Q: What does PBEsol give for β-quartz germanium oxide (under an applied pressure of 4 GPa) (remark: doubtful)?
A: The lattice constant c is 5.898 Å, the mean distance to the nearest neighbour is 1.724 Å, the shortest distance from O to its first shell of neighbours is 1.724 Å and the longest distance from O to its first shell of neighbours is 1.724 Å.

Q: What does r2SCAN+D3(BJ) give for titanium orthosilicate (space group Cmmm)?
A: The hole mass (harmonic mean over directions) is 1.733 m_e, the shear modulus (Hill average) is 162.4 GPa and the Young's modulus (Hill average) is 407.1 GPa.

Q: What does r²SCAN give for titania (space group P3_121) (uniaxial strain ε = +1% along [11-20])?
A: The mean transverse strain is -0.373 %.

Task: estimate the PET-OMAD-S (machine-learned potential) result for AgNaS (space group Cmcm).
Answer: volume 20.6 Å³/atom

Q: What does r2SCAN+D3(BJ) give for W2S3Se (space group P2/m)?
A: The energy of formation is -0.89 eV/atom.

Q: What does PBEsol give for Li2MnCl4 (space group Fmmm) (+1.5% biaxial strain in the (001) plane) (remark: doubtful)?
A: The mean electron mass is 8.06 m_e.

Q: What does MACE-MPA-0 (machine-learned potential) give for a sheet of SnSeTe (+2.4% biaxial strain in its plane)?
A: The energy relative to the unstrained cell is 9.354 meV/atom and the mean in-plane stress, positive in tension is 1.266 N/m.

Q: What does r2SCAN+rVV10 give for TiTaS2Te2 (space group P-6m2) (at 1 GPa)?
A: The density of states within about 0.2 eV of the Fermi level is 0.708 states/eV per atom.

Task: estimate the PBEsol result for Li6PBi (space group P-6m2) (-0.75% (0001) biaxial strain).
Answer: lowest optical phonon at the zone centre (negative if imaginary) 82.59 cm⁻¹

Q: What does PBEsol give for SrBaF4 (space group P4/mmm) (remark: doubtful)?
A: The hole mass (harmonic mean over directions) is 3.146 m_e.

Task: estimate the PBE result for CaZnO2 (space group R-3m) (remark: doubtful: it includes the strain energy of another functional's geometry).
Answer: energy of formation -2.05 eV/atom

Q: What does optB88-vdW give for W2MoS3Se3 (space group Cm) (-0.8% biaxial strain in the (001) plane)?
A: The theoretical smallest direct gap is 1.559 eV.

Task: estimate the PBE0@PBE result for a 2D sheet of indium(II) sulfide (under an in-plane biaxial strain of -0.75%).
Answer: theoretical band gap 3.60 eV

Task: estimate the PBEsol result for LiCuIn2Se4 (space group I-4) (-1% (001) biaxial strain).
Answer: hole mass (harmonic mean over directions) 0.200 m_e, energy relative to the unstrained cell 0.919 meV/atom and mean in-plane stress, positive in tension -0.510 GPa

Task: estimate the PBEsol result for lutetium nickel borocarbide (space group I4/mmm).
Answer: density of states within about 0.2 eV of the Fermi level 0.485 states/eV per atom

Task: estimate the rVV10 result for PbZnSeTe (space group R3m).
Answer: energy of formation -0.29 eV/atom

Task: estimate the PBEsol result for HfTi3C3N (space group R3m).
Answer: density of states within about 0.2 eV of the Fermi level 0.178 states/eV per atom

Task: estimate the PET-OMAD-S (machine-learned potential) result for wurtzite SiGe (space group P63mc) (remark: without LO-TO splitting).
Answer: top optical phonon 400 cm-1
As measured, Si0.5Ge0.5 (diamond-type random alloy, Fd-3m) has a highest zone-centre phonon of 490 cm⁻¹ (film, 300 K, Raman scattering).

Task: estimate the r²SCAN result for MgGeO2 (space group P4/nmm) (remark: doubtful).
Answer: hole mass (harmonic mean over directions) 1.394 m_e

Q: What does PBEsol give for AuCs (space group Pm-3m)?
A: The theoretical smallest direct gap is 1.319 eV.

Task: estimate the PET-OMat-S (machine-learned potential) result for Sc2SbFeO6 (space group Cm).
Answer: lowest optical phonon at the zone centre (negative if imaginary) 65.11 cm⁻¹

Task: estimate the PBE+U result for MgZnO2 (space group P3m1) (+4.5% shear strain between [1-100] and [11-20]).
Answer: lowest optical phonon at the zone centre (negative if imaginary) 133.0 cm⁻¹

Q: What does SCAN give for ScGaN2 (space group P3m1) (+4.5% (11-20) biaxial strain, out-of-plane dimension fixed) (remark: doubtful)?
A: The hole mass (harmonic mean over directions) is 0.943 m_e.

Q: What does PBE+U give for Sr3B2Mn3O12 (space group P-62m)?
A: The lattice constant a is 8.553 Å and the lattice constant c is 3.772 Å.

Task: estimate the PET-OMAD-S (machine-learned potential) result for TiSO5 (space group Pnma) (-1.6% (001) biaxial strain).
Answer: energy relative to the unstrained cell 4.003 meV/atom and mean in-plane stress, positive in tension -2.972 GPa

Task: estimate the PBE+D3(BJ) result for GaB5N4P2 (space group Amm2).
Answer: volume 12.0 Å³/atom

Task: estimate the PBEsol result for GaAlAsSb (space group R3m) (+2.25% [0001]/[1-100] shear strain) (remark: without LO-TO splitting).
Answer: top optical phonon 351 cm-1

Q: What does vdW-DF-cx give for wurtzite indium(III) nitride (space group P6_3mc)?
A: The lowest optical phonon at the zone centre (negative if imaginary) is 78.15 cm⁻¹.

Task: estimate the PBEsol result for MgCoO2 (space group Pmc2_1) (-1.5% (001) biaxial strain).
Answer: largest spin moment on one atom 2.264 μB, energy relative to the unstrained cell 3.056 meV/atom and mean in-plane stress, positive in tension -2.698 GPa

Task: estimate the PBEsol result for a 2D sheet of lead(II) selenite.
Answer: ionization energy 5.97 eV

Q: What does LDA give for cubic ZrO2 (space group Fm-3m)?
A: The hole mass (harmonic mean over directions) is 0.704 m_e.

Task: estimate the LDA result for Mg2Cd2Se3Te (space group P3m1) (+3.6% (0001) biaxial strain).
Answer: energy relative to the unstrained cell 16.87 meV/atom and mean in-plane stress, positive in tension 2.545 GPa